Simulation summary

* Li2CuBi (space group Fm-3m): r2SCAN+D3(BJ) density of states within about 0.2 eV of the Fermi level 0.311 states/eV per atom, mean Fermi velocity 7.263 10⁵ m/s
* ordered In$_{0.25}$Ga$_{0.75}$As$_{0.5}$Sb$_{0.5}$ (space group #156), +2.4% (0001) biaxial strain, out-of-plane dimension fixed: DFT (PBE) lowest optical phonon at the zone centre (negative if imaginary) 32.33 cm⁻¹
* Ge$_2$SiN$_4$ (space group #11), +2% [100] uniaxial strain, lateral dimensions fixed: DFT (PBEsol) energy relative to the unstrained cell 4.138 meV/atom, uniaxial stress, positive in tension 6.298 GPa
* ordered Sn$_{0.5}$Ge$_{0.5}$Se (space group #166), uniaxial strain ∥ [1$\bar{1}$00]: -0.75%: DFT (PBE) volume 25 Å³/atom
* LaCo$_2$BO$_6$ (space group #155): DFT (PBE) volume 11 Å³/atom
* ordered Ba$_{0.5}$Ca$_{0.5}$F$_2$ (space group #166): revPBE+D3(BJ) volume 18 Å³/atom
* PbMgI4 (space group R-3m): DFT (PBE) hole mass (harmonic mean over directions) 0.949 m_e
* KGeAsCl$_2$ (space group #187): DFT (PBE) density of states within about 0.2 eV of the Fermi level 1.172 states/eV per atom
* La2Si2O7 (space group P21/m): r2SCAN meta-GGA volume 15 Å³/atom; vs lab value: La2Si2O7 (P-1): volume = 13.17 Å³/atom (diffraction)
* MnTe (space group #63), biaxially strained by +1.5% in the (001) plane: CHGNet 0.3.0 (machine-learned potential) (remark: doubtful) energy relative to the unstrained cell 2.707 meV/atom, mean in-plane stress, positive in tension 1.318 GPa
* PbZnSSe (space group #156): PET-OMat-S (machine-learned potential) volume 29 Å³/atom
* HfTi$_5$C$_3$N$_3$ (space group #8): WC (remark: doubtful: it includes the strain energy of another functional's geometry) formation energy -1.4 eV/atom
* Pb2BiNbO6 (space group P4/mmm), at 6 GPa: revTPSS density of states within about 0.2 eV of the Fermi level 0.216 states/eV per atom
* h-BN (space group P63/mmc), +2.4% uniaxial strain along [11-20]: r2SCAN+rVV10 energy relative to the unstrained cell 13.25 meV/atom, uniaxial stress, positive in tension 19.89 GPa
* NaAgS (space group I4/mmm): MACE-MPA-0 (machine-learned potential) bulk modulus 25 GPa
* Sr$_2$ZnS$_3$ (space group #62), +2.4% (001) biaxial strain, out-of-plane dimension fixed: HSE06@PBE calculated smallest direct gap 3.314 eV